{"compound": "Mg3ZnO4", "space_group": "P4/mmm", "system": "-4.5% [100] uniaxial strain, lateral dimensions fixed", "method": "HSE06+BSE", "refractive index at 589 nm with excitons": 1.918}
{"compound": "ZrPd2Mg", "space_group": "P6_3/mmc", "method": "HSE", "calculated band gap [eV]": 0.0}
{"compound": "Sc2AsO", "space_group": "R-3m", "method": "LAK", "volume [Å³/atom]": 16}
{"compound": "COSe", "space_group": "R3m", "method": "PET-OMat-S+D3(BJ) (machine-learned potential)", "lowest optical phonon at the zone centre (negative if imaginary) [cm⁻¹]": 98.78}
{"compound": "YAuO2", "space_group": "R-3m", "method": "GGA-PBEsol", "lowest optical phonon at the zone centre (negative if imaginary) [cm⁻¹]": 95.14, "mean electronic relative permittivity": 5.701, "onset of strong absorption (10 per μm) [eV]": 2.677, "reflectance at 589 nm [%]": 21.95, "refractive index at 589 nm": 2.763, "extinction coefficient at 589 nm": 0.000}
{"compound": "RuAl5", "space_group": "P2/m", "method": "HSE", "calculated band gap [eV]": 0.0}
{"compound": "Hf2AlC", "space_group": "R-3m", "method": "GGA-PBEsol", "volume [Å³/atom]": 16}
{"compound": "solid hydrogen peroxide (HO)", "system": "biaxial ε_∥ = +0.8%, (110) plane", "method": "PET-OMat-S+D3(BJ) (machine-learned potential)", "remark": "without LO-TO splitting", "highest zone-center phonon frequency [cm-1]": 3153}
{"compound": "2H-vanadium ditelluride", "method": "rVV10", "volume [Å³/atom]": 26, "experiment": "VTe2 (C2/m): volume = 24.47 Å³/atom (diffraction)"}
{"compound": "Ag2ScGaSe2Te2", "space_group": "C2", "method": "B3PW91", "calculated band gap [eV]": 2.2}
{"compound": "3R-molybdenum disulphide", "space_group": "R3m", "system": "uniaxial strain ∥ [1-100]: +2%", "method": "HSE06+D3", "volume [Å³/atom]": 18, "experiment": "unstrained MoS2 (R3m): volume = 17.68 Å³/atom (diffraction)"}
{"compound": "Mg2Cd5S7", "space_group": "R3m", "method": "PBEsol+D3(BJ)", "calculated smallest direct gap [eV]": 1.621}
{"compound": "Ti2Pt2SnSi", "space_group": "P-4m2", "method": "HSE12s", "calculated band gap [eV]": 1.3}
{"compound": "Sc2ZrAl6", "space_group": "P6/mmm", "method": "WC", "density of states within about 0.2 eV of the Fermi level [states/eV per atom]": 0.347}
{"compound": "Ga2Al3PSb4", "space_group": "R3m", "system": "+3% shear deformation between [0001] and [11-20]", "method": "GGA-PBEsol", "energy relative to the unstrained cell [meV/atom]": 2.135, "shear stress [GPa]": 0.844}
{"compound": "RhAl", "space_group": "P4/mmm", "method": "HSE03", "calculated band gap [eV]": 0.0}
{"compound": "germanium monotelluride", "space_group": "P3m1", "method": "r²SCAN+rVV10", "density of states within about 0.2 eV of the Fermi level [states/eV per atom]": 0.116}
{"compound": "Cu3AuIn8", "space_group": "Pm-3m", "method": "PET-OMAD-S (machine-learned potential)", "volume [Å³/atom]": 21}
{"compound": "TaNbP2O10", "space_group": "Amm2", "method": "HSE", "calculated band gap [eV]": 4.5}
{"compound": "aluminium niobate", "space_group": "I-4m2", "system": "initial space group I-4m2", "method": "r²SCAN+D3(BJ)", "formation energy [eV/atom]": -3.0}
{"compound": "Sc2InAlN4", "space_group": "Pm", "system": "uniaxial strain ∥ [010]: -1%", "method": "HSE", "calculated smallest direct gap [eV]": 3.174}
{"compound": "body-centered cubic lithium metal", "method": "GGA-PBEsol", "phonon-limited resistivity at 300 K [μΩ cm]": 11, "experiment": "resistivity = 9.28 μΩ cm (bcc, 293 K)"}
{"compound": "Fe2Ni", "space_group": "Fd-3m", "method": "HSE", "density of states within about 0.2 eV of the Fermi level [states/eV per atom]": 0.432, "spin polarisation near the Fermi level [%]": -53.69, "largest spin moment on one atom [μB]": 3.069}
{"compound": "LiTiRhGe", "space_group": "F-43m", "system": "on the lattice of LiHfRhGe", "method": "revPBE0", "calculated smallest direct gap [eV]": 2.829}